Calculated properties

Al1 As1 In5 P5 [P3m1], fixed In5AlP5Sb cell / evGW0@PBEsol / calculated smallest direct gap: 0.798 eV
scandium(III) oxide [Pbca] / rev-vdW-DF2 / calculated smallest direct gap: 3.937 eV [experimental value: Sc2O3 (cubic, Ia-3): band gap 6.0 eV]
yttrium(III) bromide [P6_3/m], fixed CeBr3 cell / DFT-PBEsol / calculated smallest direct gap: 3.227 eV
ordered Sn0.75Ge0.25O2 [C222] / hybrid DFT (HSE06) / calculated smallest direct gap: 3.377 eV / hole mass (harmonic mean over directions): 3.002 m_e / shear modulus (Hill average): 64.27 GPa / Young's modulus (Hill average): 172.0 GPa / Poisson's ratio (Hill average): 0.338 / longitudinal speed of sound in a polycrystal: 6.577 km/s
Au2CdSiS4 [I-42m] / LC-ωPBE / calculated smallest direct gap: 5.973 eV
Cu2HgSnS4 [I-42m], -3% biaxial strain in the (001) plane / hybrid DFT (HSE06) / calculated smallest direct gap: 0.824 eV [experimental value: unstrained Cu2HgSnS4 (I-42m): band gap 0.9 eV (powder, diffuse reflectance)]
C6H8N2O2 [P2_1/c], biaxially strained by +2.4% in the (001) plane, cell otherwise fixed / RS-DDH / calculated smallest direct gap: 4.659 eV
ordered Ga0.8Al0.2As [I-4], biaxially strained by +1.5% in the (001) plane, cell otherwise fixed / HSE06@PBE / calculated smallest direct gap: 1.216 eV [experimental value: Ga0.8Al0.2As (alloy, F-43m): band gap 1.7 eV (film, host layers of quantum well solar cell)]